Simulation summary

Q: What does MACE-MPA-0 (machine-learned potential) give for Li₇Pt₂ in #162 (remark: without LO-TO splitting)?
A: The highest-frequency Γ mode without LO–TO splitting is 385 cm⁻¹.

Task: estimate the PBEsol result for HfIrPd in #63 (remark: without LO-TO splitting).
Answer: highest-frequency Γ mode without LO–TO splitting 251 cm⁻¹

Task: estimate the PET-MAD-S 1.6 (machine-learned potential) result for N₅SnY₄ in #87 (remark: without LO-TO splitting).
Answer: highest-frequency Γ mode without LO–TO splitting 476 cm⁻¹

Task: estimate the PET-OMat-S (machine-learned potential) result for CeCs₂I₆ in #164 (remark: without LO-TO splitting).
Answer: highest-frequency Γ mode without LO–TO splitting 155 cm⁻¹

Task: estimate the SevenNet-l3i5 (machine-learned potential) result for BGe₂Mn₆ in #189 (remark: doubtful: it relaxed to a cell whose proportions differ from the given one's by over 8%; without LO-TO splitting).
Answer: highest-frequency Γ mode without LO–TO splitting 514 cm⁻¹

Q: What does PET-OMat-S (machine-learned potential) give for Al₆FeZn₂ in #189 (remark: without LO-TO splitting)?
A: The highest-frequency Γ mode without LO–TO splitting is 314 cm⁻¹.

Q: What does MACE-MPA-0 (machine-learned potential) give for Mn2Co2Ni5 in C2/m (remark: without LO-TO splitting)?
A: The highest-frequency Γ mode without LO–TO splitting is 235 cm⁻¹.

Q: What does PET-OMat-S (machine-learned potential) give for La2Ru3CoPb4 in P-4m2 (remark: without LO-TO splitting)?
A: The highest-frequency Γ mode without LO–TO splitting is 215 cm⁻¹.

Task: estimate the PET-OMat-S (machine-learned potential) result for MoRe2B4 in Immm (remark: without LO-TO splitting).
Answer: highest-frequency Γ mode without LO–TO splitting 773 cm⁻¹

Q: What does PBEsol give for Mo₇W₅ in #10 (remark: without LO-TO splitting)?
A: The highest-frequency Γ mode without LO–TO splitting is 264 cm⁻¹.

Q: What does EAM (force field) give for AgPd₂Zr in #194 (remark: without LO-TO splitting)?
A: The highest-frequency Γ mode without LO–TO splitting is 196 cm⁻¹.

Task: estimate the PBEsol result for AgPt₆Sc in #123 (remark: without LO-TO splitting).
Answer: highest-frequency Γ mode without LO–TO splitting 253 cm⁻¹

Q: What does rVV10 give for CO2 in Pbcn (-2.25% biaxial strain in the (100) plane) (remark: without LO-TO splitting)?
A: The highest-frequency Γ mode without LO–TO splitting is 2314 cm⁻¹.
In the lab, CO2 (alpha-CO2 (cubic), Pa-3) shows a highest zone-centre phonon of 2344 cm⁻¹ (film, 65 K, infrared transmission spectroscopy).

Q: What does SevenNet-l3i5 (machine-learned potential) give for BaGe₂NiSn in #107 (remark: without LO-TO splitting)?
A: The highest-frequency Γ mode without LO–TO splitting is 177 cm⁻¹.

Task: estimate the r2SCAN result for B2 AgSc (remark: without LO-TO splitting).
Answer: highest-frequency Γ mode without LO–TO splitting 166 cm⁻¹

Task: estimate the HSE06 result for Ag₂InSn₄ in #12 (remark: without LO-TO splitting).
Answer: highest-frequency Γ mode without LO–TO splitting 134 cm⁻¹

Q: What does PBEsol give for TiPtGe in P21/m (remark: without LO-TO splitting)?
A: The highest-frequency Γ mode without LO–TO splitting is 324 cm⁻¹.

Q: What does PET-OMat-S (machine-learned potential) give for Ag₂Mg₄Pd in #166 (remark: without LO-TO splitting)?
A: The highest-frequency Γ mode without LO–TO splitting is 250 cm⁻¹.

Task: estimate the r2SCAN result for Fe₂NiW in #123 (remark: without LO-TO splitting).
Answer: highest-frequency Γ mode without LO–TO splitting 278 cm⁻¹

Task: estimate the PBEsol result for SSb₄Sc₅ in #139 (remark: without LO-TO splitting).
Answer: highest-frequency Γ mode without LO–TO splitting 327 cm⁻¹

Q: What does SevenNet-0+D3(BJ) (machine-learned potential) give for Na4SrTe2F2 in P4/mmm (remark: without LO-TO splitting)?
A: The highest-frequency Γ mode without LO–TO splitting is 204 cm⁻¹.

Q: What does rVV10 give for C₁₆H₂₂S₈ in #2 (remark: without LO-TO splitting)?
A: The highest-frequency Γ mode without LO–TO splitting is 3052 cm⁻¹.

Q: What does r²SCAN+D3(BJ) give for C12H4I4O2S4 in P-1 (at 1.5 GPa) (remark: without LO-TO splitting)?
A: The highest-frequency Γ mode without LO–TO splitting is 3238 cm⁻¹.

Task: estimate the SevenNet-0 (machine-learned potential) result for Cl₅FNa₂Tc in #107 (remark: doubtful: it relaxed to a cell whose proportions differ from the given one's by over 8%; without LO-TO splitting).
Answer: highest-frequency Γ mode without LO–TO splitting 489 cm⁻¹

Q: What does MEAM (force field) give for MnCo4Ni4 in I4/mmm (remark: without LO-TO splitting)?
A: The highest-frequency Γ mode without LO–TO splitting is 284 cm⁻¹.

Task: estimate the PBEsol result for F₆TiZn in #225 (remark: without LO-TO splitting).
Answer: highest-frequency Γ mode without LO–TO splitting 673 cm⁻¹

Q: What does PBEsol give for B₁₂Zr in #225 (+2.4% (111) biaxial strain, out-of-plane dimension fixed) (remark: without LO-TO splitting)?
A: The highest-frequency Γ mode without LO–TO splitting is 1048 cm⁻¹.
When unstrained B12Zr (Fm-3m) is measured, the highest zone-centre phonon is 1090 cm⁻¹ (single crystal, polarised Raman scattering).

Task: estimate the PBEsol result for GaInS₂Se in #8 (remark: without LO-TO splitting).
Answer: highest-frequency Γ mode without LO–TO splitting 328 cm⁻¹

Task: estimate the rVV10 result for IrS₄Sn in #10 (remark: without LO-TO splitting).
Answer: highest-frequency Γ mode without LO–TO splitting 336 cm⁻¹

Task: estimate the PBEsol result for GdCuAl4Ge2 in R-3m (remark: without LO-TO splitting).
Answer: highest-frequency Γ mode without LO–TO splitting 309 cm⁻¹

Q: What does r²SCAN+D4 give for LiSb3O4Br2 in Amm2 (remark: without LO-TO splitting)?
A: The highest-frequency Γ mode without LO–TO splitting is 562 cm⁻¹.

Q: What does SevenNet-0 (machine-learned potential) give for CoPt4Ni3Si4 in Pm (remark: without LO-TO splitting)?
A: The highest-frequency Γ mode without LO–TO splitting is 419 cm⁻¹.